Calculated properties

Task: estimate the r2SCAN+rVV10 result for Bi substituting for Te (site 1 of 4) in Cd5SeTe4 (R3m) (1 in 16) (remark: doubtful: it includes the strain energy of another functional's geometry).
Answer: substitution energy 2.0 eV

Q: What does PBE give for Ga2AlPAs2 (P3m1)?
A: The calculated band gap E_g is 1.0 eV.

Q: What does GFN1-xTB (tight binding) give for Al6Ga2P7Sb (Cm)?
A: The enthalpy of mixing ΔH_mix from the Cm end members Ga8P7Sb and Al8P7Sb is -32.24 meV atom⁻¹.

Q: What does PBEsol give for Ag substituting for Hg in Na2HgSn (F-43m) (1 in 8)?
A: The electronic density of states near the Fermi level (within about 0.4 eV) is 0.171 states/eV per atom.

Task: estimate the PBEsol result for phosphorus replacing germanium in Si2CGe (P3m1) (1 out of 9).
Answer: electronic density of states near the Fermi level (within about 0.4 eV) 0.240 states/eV per atom

Task: estimate the AM05 result for the (11-20) surface of ScCu2AlO4 (P-3m1) (6.0 Å film).
Answer: valence band maximum below the vacuum level 4.3 eV

Task: estimate the PBE result for CaMg2AsN (C2/m).
Answer: shear sound speed (polycrystalline) 3.025 km s⁻¹ and Debye temperature from elastic constants 359.6 K

Q: What does MACE-MPA-0 (machine-learned potential) give for ordered NaBr0.25Cl0.75 (Pm-3m)?
A: The Debye temperature from elastic constants is 271.6 K.

Q: What does vdW-DF-C09 give for the (10-10) surface of hcp Ir (P63/mmc) (9.4 Å film)?
A: The electronic density of states near the Fermi level (within about 0.2 eV) is 1.161 states/eV per atom.

Q: What does LDA give for a sheet of HfVS4 (P2/m) (2 layers)?
A: The electronic density of states near the Fermi level (within about 0.2 eV) is 0.594 states/eV per atom, the spin polarisation in the vicinity of the Fermi level is 51.95 % and the highest spin magnetic moment among all atomic sites is 0.725 μ_B.

Q: What does PBEsol give for a neutral Cu interstitial in beta-Ge3N4 (P63/m) (28-atom cell, Ge-rich) (remark: doubtful: it includes the strain energy of another functional's geometry)?
A: The ΔE_f is 3.3 eV.

Task: estimate the PBEsol result for La3In4I (I4/mcm).
Answer: electronic density of states near the Fermi level (within about 0.4 eV) 0.499 states/eV per atom

Q: What does PET-OMAD-S (machine-learned potential) give for TiVSi4 (Amm2)?
A: The volume is 13 Å^3/atom.

Q: What does PBE give for LiInAg6O4 (R-3m)?
A: The volume is 19 Å^3/atom.

Task: estimate the LDA result for Ge8S4TeSe3 (Cm) (remark: doubtful: it includes the strain energy of another functional's geometry).
Answer: enthalpy of mixing ΔH_mix from the Pmc21 end members Ge2SSe and Ge2STe 6.638 meV atom⁻¹

Task: estimate the LDA result for SnC (P63mc).
Answer: calculated widest gap in the density of states around E_F 0.881 eV and calculated occupied-unoccupied gap 0.881 eV

Q: What does PBE+rVV10L give for arsenic replacing selenium in beta-InSe (P63/mmc) (1 out of 16) (remark: doubtful: the moment doesn't fit the electron count, so bands are partly filled on this k-mesh)?
A: The net spin magnetisation per cell is 0.556 μ_B and the highest spin magnetic moment among all atomic sites is 0.055 μ_B.

Task: estimate the HSE06@PBE result for an isolated sheet of SnSSe (P2/m) (2L).
Answer: calculated lowest direct bandgap 1.625 eV

Task: estimate the r2SCAN result for Mg3Zn3TeSe5 (P31m).
Answer: cell length a 7.202 angstrom and lattice parameter c 6.798 angstrom

Q: What does PBEsol give for a Nb2CN(10-10) slab (R-3m) (film thickness 4.5 Å)?
A: The mean nearest-neighbour distance is 2.026 angstrom, the film thickness (nucleus to nucleus) is 3.542 angstrom and the closest atom–atom distance is 1.975 angstrom.

Q: What does PBEsol give for zinc replacing platinum in Co2PtNi (Pmmm) (12.5% Zn doping)?
A: The cell length a is 2.560 angstrom, the unit-cell edge length b is 3.592 angstrom, the lattice parameter c is 5.079 angstrom, the average of the 12 shortest interatomic distances from the doping site is 2.574 angstrom and the change in cell volume per atom is -0.626 %.

Task: estimate the r2SCAN result for HfS2 (I-42d).
Answer: lattice parameter c 10.53 angstrom

When bulk PbO (tetragonal alpha-PbO, P4/nmm) is measured, the band gap is 1.9 eV (optical measurement).
Task: estimate the HSE06@PBE result for a sheet of PbO (Pmn21) (4 layers).
Answer: calculated band gap E_g 2.7 eV

Task: estimate the PBEsol result for a LaTe2(100) slab (Pma2) (film thickness 20.3 Å).
Answer: E_surf 0.7 J m-2

As measured, GeO2 (P42/mnm) has a volume of 9.26 Å³/atom (diffraction).
Q: What does rigid-ion Morse (force field) give for α-PbO2-type GeO2 (Pbcn)?
A: The volume is 9 Å^3/atom.

Task: estimate the MACE-MPA-0 (machine-learned potential) result for a neutral indium vacancy in B1 InN (32-atom supercell, In-rich conditions).
Answer: ΔE_f 2.0 eV

Task: estimate the r2SCAN result for a TlAlPAs(11-20) slab (P3m1) (film thickness 10.3 Å).
Answer: calculated band gap E_g 0.9 eV

Q: What does PBEsol give for tin replacing niobium (site 1 of 5) in TaNb5N6 (Cm) (1 out of 15)?
A: The substitution energy is 5.2 eV.

Task: estimate the PBE result for a Pb6S3SeTe2(110) slab (P2/m) (film thickness 7.6 Å).
Answer: mean nearest-neighbour distance 2.803 angstrom, film thickness (nucleus to nucleus) 7.317 angstrom and closest atom–atom distance 2.677 angstrom

Task: estimate the PET-OMAD-S (machine-learned potential) result for ordered Si0.25Ge0.75 (P-4m2).
Answer: Debye temperature from elastic constants 357.7 K

Experiment gives Cu2HgI4 (I-42m) a band gap of 1.96 eV (film, optical measurement).
Q: What does HSE06 give for a tetragonal Cu2HgI4(101) slab (film thickness 5.6 Å)?
A: The calculated lowest direct bandgap is 2.351 eV.

Q: What does PBE+D3(BJ) give for Na2Li4CdCl8 (I4/mmm) (remark: doubtful: it includes the strain energy of another functional's geometry)?
A: The formation energy per atom is -1.8 eV atom⁻¹.